Calculated properties

PBE gives the (11-20) face of rhombohedral perovskite BiAlO$_3$ (d$_{slab}$ = 8.1 Å) an EA of 2.4 eV.

revPBE predicts that pyrite-type NiS2 in Pa-3 has a density of electronic states g(E) within roughly 0.4 eV on either side of the Fermi level of 0.711 states/eV per atom.

r2SCAN gives a slab model of the (110) surface of LaCu$_2$In (about 7 Å thick, with palladium in place of the outermost indium) a density of electronic states g(E) within roughly 0.2 eV on either side of the Fermi level of 0.453 states/eV per atom.

vdW-DF predicts that the (100) face of La$_2$Ni$_2$In in P4/mbm, No. 127 (d$_{slab}$ = 7.5 Å) has a density of electronic states g(E) within roughly 0.2 eV on either side of the Fermi level of 0.754 states/eV per atom.

PBE+D3(BJ) predicts that the (001) face of Sr$_2$CuO$_4$ in I4/mmm, No. 139 (d$_{slab}$ = 12.1 Å) (remark: doubtful) has a surface energy σ of 0.8 J/m^2.

When SnO2 (P42/mnm) is measured, the volume is 11.92 Å³/atom (diffraction). PBE predicts that SnO$_2$ in P3$_1$21, No. 152 has a V/N of 18 Å³ per atom.

r2SCAN gives a 2D form of BN in P-6m2, No. 187 (number of layers: 5) an ionization potential (IP) of 6.0 eV.

HSEsol predicts that a 2D form of BiSbSe$_3$ has an ionization potential (IP) of 6.2 eV.

PBE gives a neutral Ti vacancy in TiWAl$_4$ in Amm2, No. 38 (36-atom simulation cell) an average nearest-neighbor outward relaxation at the defect site of -0.039 Å and a maximum atomic displacement in the host lattice of 0.129 Å.

r2SCAN gives the (100) face of delta′-Ti$_2$N (d$_{slab}$ = 4.1 Å) a density of electronic states g(E) within roughly 0.2 eV on either side of the Fermi level of 0.492 states/eV per atom.

PBE predicts that SnGeBi$_2$Sb$_2$Te$_8$ in P2, No. 3 has a mass density of 6.350 g/cc, an average distance from each atom to its closest neighbor of 2.937 Å, an a of 7.506 Å, a cell parameter along the b axis of 9.202 Å, a length of lattice vector c of 7.523 Å and an interaxial angle β in the conventional cell of 109.4 degrees.

PET-OMat-S (machine-learned potential) predicts that Sr2PdZnSi6 in Cm has an isotropic shear modulus μ (Hill approximation) of 34.65 GPa and a Hill-averaged Young's modulus of 89.81 GPa.